First-principles data

## Fe10ScSi2 in Immm, orthorhombic
r2SCAN meta-GGA results
maximum local magnetic moment: 2.81 Bohr magnetons
volume magnetization μ_0M: 1.69 T
magnitude of the spin polarisation of the Fermi-level density of states: 17 %
energy gain of the FM state over the most stable alternative spin configuration: 156 meV per magnetic atom

## FeGa in R-3m
r2SCAN meta-GGA results
maximum local magnetic moment: 2.68 Bohr magnetons
volume magnetization μ_0M: 1.03 T
magnitude of the spin polarisation of the Fermi-level density of states: 64 %
energy gain of the FM state over the most stable alternative spin configuration: 7 meV per magnetic atom

## La4MgTi3O12 in P-1
r2SCAN meta-GGA results
maximum local magnetic moment: 0.55 Bohr magnetons
volume magnetization μ_0M: 0.09 T
magnitude of the spin polarisation of the Fermi-level density of states: 100 %
energy gain of the FM state over the most stable alternative spin configuration: 8 meV per magnetic atom

## Ga2Mn in P4/mmm, tetragonal
r2SCAN meta-GGA results
maximum local magnetic moment: 2.53 Bohr magnetons
volume magnetization μ_0M: 0.00 T
magnitude of the spin polarisation of the Fermi-level density of states: 0.00 %
energy gain of the FM state over the most stable alternative spin configuration: -30 meV per magnetic atom

## perovskite O3RbU
r2SCAN+rVV10 results
maximum local magnetic moment: 0.93 Bohr magnetons
volume magnetization μ_0M: 0.00 T
energy gain of the FM state over the most stable alternative spin configuration: -15 meV per magnetic atom
lab value: ordered moment 0.2 μB (for U, low-temperature neutron powder diffraction)

## Fe4O3F5 in Cmcm
r2SCAN+U results
maximum local magnetic moment: 3.93 Bohr magnetons
volume magnetization μ_0M: 0.09 T
energy gain of the FM state over the most stable alternative spin configuration: -156 meV per magnetic atom

## MnFe2Cl8 in C2/m
r2SCAN+U+rVV10 results
maximum local magnetic moment: 4.45 Bohr magnetons
volume magnetization μ_0M: 0.00 T
energy gain of the FM state over the most stable alternative spin configuration: -52 meV per magnetic atom

## FeMnSi2 in Fm-3m, cubic
r2SCAN meta-GGA results
maximum local magnetic moment: 0.30 Bohr magnetons
volume magnetization μ_0M: 0.14 T
magnitude of the spin polarisation of the Fermi-level density of states: 50 %
energy gain of the FM state over the most stable alternative spin configuration: 4 meV per magnetic atom